{"formula": "(11-20)-oriented hexagonal TiB2 surface", "case": "9.1 Å film", "xc": "PBEsol", "surface formation energy [J/m2]": 4.43}
{"formula": "BN", "sg": "No. 187", "case": "isolated sheet, 2 layers", "xc": "LDA", "remark": "doubtful", "E_vac − E_VBM [eV]": 6.22}
{"formula": "LaPtGe", "sg": "I41md", "case": "(110) surface, 4.6 Å film", "xc": "PBEsol", "remark": "doubtful: it includes the strain energy of another functional's geometry", "surface formation energy [J/m2]": 1.12}
{"formula": "TiPt2PdSi4", "sg": "No. 6", "xc": "PBE", "mean density of states in a window of roughly ±0.4 eV centred on EF [states/eV per atom]": 0.498}
{"formula": "(001)-oriented ZrB12 surface", "sg": "No. 225", "case": "3.7 Å film", "xc": "r2SCAN", "work function φ [eV]": 6.06}
{"formula": "Pt2Si", "sg": "P-62m", "case": "(10-10) surface, 16.9 Å film", "xc": "r2SCAN", "surface formation energy [J/m2]": 1.60}
{"formula": "(001)-oriented lacunar spinel Mo4GaS8 surface", "sg": "No. 216", "case": "9.7 Å film", "xc": "r²SCAN+D3(BJ)-ATM", "largest on-site spin moment [μB]": 0.179}
{"formula": "AgNO2", "sg": "Imm2", "case": "sheet, 2 layers", "xc": "rev-vdW-DF2", "calculated minimum direct band gap [eV]": 1.588}
{"formula": "CoNi", "sg": "No. 123", "xc": "PBEsol", "net magnetic moment μ [μB per atom]": 1.13, "expt.": "Co0.5Ni0.5 (alloy, fcc, Fm-3m): saturation moment per atom = 1.173 μB (298 K)"}
{"formula": "orthorhombic MnP", "sg": "No. 62", "xc": "PBE", "mean density of states in a window of roughly ±0.2 eV centred on EF [states/eV per atom]": 0.518, "electron spin polarization in an energy window around EF [%]": -49.48, "largest on-site spin moment [μB]": 1.473, "expt.": "ordered moment = 1.29 μB (for Mn, roughly, in the ferromagnetic phase)"}
{"formula": "(111)-oriented Cu surface", "case": "16.8 Å film", "xc": "PBEsol", "surface formation energy [J/m2]": 2.02, "expt.": "Cu (Fm-3m): mean surface energy = 1.65 J/m² (solid-vapor)"}
{"formula": "Hf3S5Se", "sg": "No. 156", "case": "neutral Se_i, 36-atom cell, from the pure elements", "xc": "r²SCAN+D3(BJ)", "remark": "doubtful: the cell, or its vacuum, may be too small for this result", "defect formation enthalpy ΔHf [eV]": 2.02}
{"formula": "ordered In0.5Ga0.25Al0.25P0.75As0.25", "sg": "No. 8", "xc": "LDA", "ΔH_mix relative to Ga3AlP3As (R3m) and In3AlP3As (R3m) [meV atom⁻¹]": 20.19}
{"formula": "(11-20)-oriented RbLaO2 surface", "sg": "No. 166", "case": "5.6 Å film", "xc": "HSE06@PBE", "E_vac − E_VBM [eV]": 3.83}
{"formula": "ordered Ba0.5Sr0.5In2As2", "sg": "No. 164", "case": "neutral V_As (site 2 of 2), 30-atom cell", "xc": "PBE", "remark": "doubtful", "net magnetic moment of the simulation cell (spin only) [μB]": 0.234, "largest on-site spin moment [μB]": 0.015}
{"formula": "Fe7Co", "sg": "Im-3m", "case": "Ni substituting for Co, 1 in 4", "xc": "PBE", "a [Å]": 5.697, "average distance from the dopant site to its 8 nearest neighbors [Å]": 2.483, "relative change in mean atomic volume [%]": 0.468}